In experiments on Pb3(PO4)2 (C2/c), the formation enthalpy is -2.069 eV/atom (single crystal, 298 K).
Task: estimate the r2SCAN+rVV10 result for β-Pb3(PO4)2 (#166).
Answer: formation energy per atom -2.10 eV per atom

Task: estimate the optB86b-vdW result for TlBiF8 (Cmmm).
Answer: formation energy per atom -1.84 eV per atom

Q: What does r²SCAN give for Ti2CH (#156)?
A: The formation energy per atom is -0.79 eV per atom.

Task: estimate the r²SCAN result for Ca2TiO4 (#14).
Answer: formation energy per atom -3.36 eV per atom

Q: What does r²SCAN give for Al5As4P (#36)?
A: The formation energy per atom is -0.64 eV per atom.

Q: What does r2SCAN+rVV10 give for Ce2ReN3 (#71)?
A: The formation energy per atom is -1.38 eV per atom.

Task: estimate the r2SCAN+rVV10 result for AcMgI5 (#10).
Answer: formation energy per atom -1.49 eV per atom

Q: What does r²SCAN give for RhCu6Au (#63)?
A: The formation energy per atom is -0.01 eV per atom.

Task: estimate the GGA-PBE result for Sr3Ir4Sn4 (#217).
Answer: formation energy per atom -0.49 eV per atom

Measurements on MoS2 (P63/mmc) find a formation enthalpy of -65.8 kcal/mol (298 K).
Q: What does r2SCAN+rVV10 give for 1T'''-MoS2 (#157)?
A: The formation energy per atom is -0.80 eV per atom.

Q: What does r²SCAN give for Li2TeO4 (#14)?
A: The formation energy per atom is -1.66 eV per atom.

Task: estimate the r2SCAN+rVV10 result for BaCuSb (#194).
Answer: formation energy per atom -0.84 eV per atom

Task: estimate the r2SCAN+rVV10 result for Hf5Hg3C4 (#164).
Answer: formation energy per atom -0.81 eV per atom

Q: What does r²SCAN give for CaAlTaO5 (#15)?
A: The formation energy per atom is -3.32 eV per atom.

Q: What does r²SCAN give for Ba2LuCu3O6 (#123)?
A: The formation energy per atom is -2.11 eV per atom.

Task: estimate the r²SCAN result for La2Ru2Al (#127).
Answer: formation energy per atom -0.30 eV per atom

Task: estimate the r2SCAN+rVV10 result for K2YbI2Br2 (#55) (non-spin-polarized).
Answer: formation energy per atom -1.87 eV per atom

Task: estimate the r²SCAN result for ThCoGe3 (I4mm).
Answer: formation energy per atom -0.50 eV per atom

Q: What does r²SCAN give for Y2ThPd (Pnma)?
A: The formation energy per atom is -0.41 eV per atom.

Q: What does r²SCAN give for NbP2 (#36)?
A: The formation energy per atom is -0.71 eV per atom.

Experimentally, SrCrO4 (P21/c) has a formation enthalpy of -1435 kJ/mol (monoclinic).
Q: What does r2SCAN+rVV10 give for monoclinic SrCrO4?
A: The formation energy per atom is -2.59 eV per atom.

Measurements on GdPt2 (Fd-3m) find a formation enthalpy of -1.036 eV/atom (powder, direct synthesis calorimetry).
Q: What does r²SCAN give for C15 GdPt2?
A: The formation energy per atom is -1.14 eV per atom.

Task: estimate the r²SCAN result for Rh2Ir2Pt (#12).
Answer: formation energy per atom 0.00 eV per atom

Task: estimate the r²SCAN result for Sm3Y2Pd2Sb (#121).
Answer: formation energy per atom -0.82 eV per atom